First-principles data

IrCo2PdSi8 (P4/mmm)
functional: MACE-MPA-0 (machine-learned potential)
VRH shear modulus G: 37.63 GPa
Young's modulus (Voigt–Reuss–Hill average): 104.7 GPa
elastic stiffness c11: 226.7 GPa
elastic stiffness c12: 106.2 GPa
elastic stiffness c13: 147.2 GPa
elastic stiffness c33: 198.1 GPa

LiAg2Ge (No. 225), keeping the LiPd2Ge lattice
functional: SevenNet-l3i5 (machine-learned potential)
VRH shear modulus G: 29.71 GPa
Young's modulus (Voigt–Reuss–Hill average): 84.48 GPa
elastic stiffness c11: 188.6 GPa
elastic stiffness c12: 175.6 GPa
elastic stiffness c44: 70.74 GPa
ν (Hill average): 0.422

elemental selenium (No. 152)
functional: PBE+D3
VRH shear modulus G: 13.82 GPa
Young's modulus (Voigt–Reuss–Hill average): 33.54 GPa
elastic stiffness c11: 23.25 GPa
elastic stiffness c12: 6.46 GPa
elastic stiffness c13: 18.14 GPa
experimental value: shear modulus 9 GPa, Young's modulus 24 GPa, C11 18.7 GPa (hexagonal, single crystal, 300 K), C12 6.6 GPa (single crystal), C13 26.2 GPa (hexagonal, single crystal, 300 K)

ordered Si0.5Ge0.5 (No. 164)
functional: PET-MAD-S 1.6 (machine-learned potential)
VRH shear modulus G: 49.93 GPa
Young's modulus (Voigt–Reuss–Hill average): 123.2 GPa
elastic stiffness c11: 148.6 GPa
elastic stiffness c12: 49.79 GPa
elastic stiffness c13: 30.29 GPa
elastic stiffness c33: 174.6 GPa

ReMoO6 (No. 99)
functional: PET-OMat-S (machine-learned potential)
VRH shear modulus G: 87.10 GPa
Young's modulus (Voigt–Reuss–Hill average): 221.4 GPa
elastic stiffness c11: 345.3 GPa
elastic stiffness c12: 210.2 GPa
elastic stiffness c13: 103.1 GPa
elastic stiffness c33: 145.5 GPa

Ca2Sb (No. 139)
functional: PET-OMAD-S (machine-learned potential)
VRH shear modulus G: 26.69 GPa
Young's modulus (Voigt–Reuss–Hill average): 64.13 GPa
elastic stiffness c11: 64.59 GPa
elastic stiffness c12: 15.80 GPa
elastic stiffness c13: 17.53 GPa
elastic stiffness c33: 96.95 GPa

Cu2Zn3O5 (No. 44)
functional: SevenNet-l3i5 (machine-learned potential)
VRH shear modulus G: 19.84 GPa
Young's modulus (Voigt–Reuss–Hill average): 56.54 GPa
ν (Hill average): 0.425
polycrystalline longitudinal elastic wave velocity vl: 5.247 km/s
isotropic aggregate VS: 1.900 km/s
elastic Debye temperature θD: 279.2 K

calcium titanium oxide (No. 221), keeping the SrTiO3 lattice
functional: MACE-MPA-0 (machine-learned potential)
VRH shear modulus G: 91.08 GPa
Young's modulus (Voigt–Reuss–Hill average): 227.6 GPa
elastic stiffness c11: 275.1 GPa
elastic stiffness c12: 89.80 GPa
elastic stiffness c44: 90.04 GPa
experimental value: CaTiO3 (perovskite, Pnma): shear modulus 104 GPa (isotropic aggregate value)